Computed values

formula & symmetry & system & functional & remark & result & experimental value \\
\hline
magnesium mercury zinc sulfide MgHg$_8$Zn$_3$S$_{12}$ & Fmm2 & - & r2SCAN & - & rigidity modulus 19 GPa; Young's modulus 51 GPa & - \\
Cu2BeSiTe4 & Pmn21 & (110) surface & r2SCAN+rVV10 & - & E$_{surf}$ 0.39 J m-2 & - \\
lithium zirconium nitride Li$_{28}$Zr$_{17}$N$_{32}$ & Cm & - & r2SCAN & - & bulk modulus K 142 GPa & - \\
Si$_2$(CN$_2$)N$_2$ & Aea2 & - & HSE06 & - & calculated smallest valence-to-conduction band separation at the same k-point 5.86 eV; mass per unit volume 2.23 g/cm3; decomposition energy (negative if stable) 99 meV per atom & - \\
ordered Ba$_{0.25}$Sr$_{0.75}$O & Pm$\bar{3}$m & - & r2SCAN+rVV10 & - & heat of formation -2.95 eV per atom & - \\
Ca$_2$BN$_2$H & Pnma & - & r2SCAN+U ΔSCF, scaled to measurement & - & est. first 4f-to-5d transition energy of Ce(III) in absorption 2.25 eV & - \\
lutetium nickel oxide LuNi$_2$O$_5$ & Pbam & - & r2SCAN+U & - & maximum local magnetic moment 0.93 μ_B; net magnetization 0.00 T; magnetic energy difference ΔE = E$_{other}$ − E$_{FM}$ (lowest-energy other order) -6 meV per magnetic atom & - \\
Ca$_4$Mg$_2$Sb$_2$S$_3$ & P$\bar{3}$m1 & start: r²SCAN & G0W0 from r2SCAN & - & lowest direct E$_g$^QP (G0W0 from r2SCAN) 2.71 eV; direct QP gap minus fundamental QP gap (G_0W_0 from r2SCAN) 0.54 eV & - \\
Mg2Sc2Te5 & P63/mmc & element: Te & r2SCAN+rVV10 & - & surface V_Te formation energy 3.46 eV & - \\
ScGeO(102) surface & P4/nmm & - & r2SCAN & - & E$_{surf}$ 0.99 J m-2 & - \\
SnSO$_4$ & Pnma & - & HSE06 & - & calculated smallest valence-to-conduction band separation at the same k-point 5.47 eV; calculated band gap with SOC 5.43 eV & - \\
lanthanum gallium molybdenum oxide La$_3$Ga$_3$Mo$_2$O$_{12}$ & Ia$\bar{3}$d & - & r2SCAN & - & maximum local magnetic moment 1.70 μ_B; net magnetization 0.00 T; magnetic energy difference ΔE = E$_{other}$ − E$_{FM}$ (lowest-energy other order) -8 meV per magnetic atom & - \\
barium gadolinium nickel silicide BaGdNi$_4$Si$_4$ & P4/mmm & - & r2SCAN & - & weighted surface energy of the Wulff shape 1.22 J m-2; surface area fraction of the dominant form on the equilibrium crystal shape 27 %; particle flatness (Wulff model) 1.47; elongation of the equilibrium morphology 1; Wulff shape sphericity Ψ 0.93; formation energy ΔE$_f$ for a 5 nm crystallite -0.490 eV per atom & - \\
tungsten oxide WO$_2$ & R3m & - & r2SCAN+D4 & - & heat of formation -2.08 eV per atom & WO2 (P21/c): formation enthalpy = -590 kJ/mol (298 K) \\
calcium hafnium oxide Ca$_2$HfO$_4$ & Pbam & - & r2SCAN & - & magnetic moment 0.00 μB/atom & - \\
K2Cr2AsS3 & R-3m & - & r2SCAN & - & mass per unit volume 3.48 g/cm3; decomposition energy (negative if stable) 115 meV per atom; atomisation energy per atom 3.51 eV per atom; electronic DOS g(E$_F$) 0.20 per eV per atom & - \\
Tl2S & P63/mmc & - & HSE06+D3 & - & volume per atom 29.2 A^3/atom & Tl2S (R3): volume = 28.71 Å³/atom (diffraction) \\
Ba3Ge4Te & I4/mcm & - & HSEsol & - & volume per atom 32.4 A^3/atom & - \\
Zn$_{15}$GeSe$_{16}$ & I$\bar{4}$3m & interstitial hydrogen atom & r2SCAN, against HSE06's band edges & - & acceptor level position above E$_v$ 0.95 eV; distance of the deepest charge transition level from the closer band edge 0.59 eV; formation energy of H_i⁺ at the VBM 1.03 eV & - \\
rhenium telluride ReTe$_3$ & Im$\bar{3}$ & (301) face & r2SCAN+rVV10 & - & E$_{surf}$ 0.59 J m-2 & - \\
BeGeN$_2$ & Pna2$_1$ & - & r2SCAN & - & decomposition energy (negative if stable) -161 meV per atom & - \\
rubidium platinum telluride Rb$_6$PtTe$_2$ & Immm & - & DD-r2SCANH with spin-orbit coupling & - & bandgap difference (lowest direct − fundamental, DD-r2SCANH) 0.00 eV & - \\
MgZnTe2 & R3m & - & mBJ & - & calculated E$_g$^dir − E$_g$ (mBJ) 0.00 eV & - \\
UHf3C4 & Cmmm & (010) surface & r2SCAN & on the HfC side of (010), with the saddle 0.28 eV below the gas & kinetic barrier to dissociative adsorption of NH$_3$ gas with the r2SCAN meta-GGA 0.00 eV & - \\
Ti$_2$RuBe intermetallic & P4/mmm & (110) face & r2SCAN & - & E$_{surf}$ 2.55 J m-2 & - \\
lanthanum palladium silicide LaPd$_5$Si & P4/mmm & - & r2SCAN & - & mass per unit volume 9.66 g/cm3; decomposition energy (negative if stable) 51 meV per atom; atomisation energy per atom 4.91 eV per atom; electronic DOS g(E$_F$) 0.15 per eV per atom & - \\
TaN & P63/mmc & - & r2SCAN & - & rigidity modulus 235 GPa; Young's modulus 578 GPa & TaN (hexagonal): Young's modulus = 590 GPa \\
GdLu$_2$H$_3$O$_3$ & I$\bar{4}$m2 & - & HSE06 & - & calculated bandgap 4.71 eV & - \\
Li4AgI5 & Pna21 & - & r2SCAN+rVV10 & - & mass per unit volume 3.94 g/cm3; decomposition energy (negative if stable) 6 meV per atom; atomisation energy per atom 2.83 eV per atom & - \\
Bi$_2$Zn$_2$Sb$_4$Te$_4$Se$_2$S$_5$ & P$\bar{3}$m1 & - & r2SCAN+rVV10 & with spin-orbit coupling & decomposition energy (negative if stable) 62 meV per atom & - \\
AuInGa$_2$As$_2$Te$_2$ & P$\bar{4}$m2 & - & r2SCAN & - & volume per atom 27.8 A^3/atom & - \\
TlY$_7$Sc$_8$O$_{16}$(O$_2$)$_8$ & Cm & - & r2SCAN & - & heat of formation -2.99 eV per atom & - \\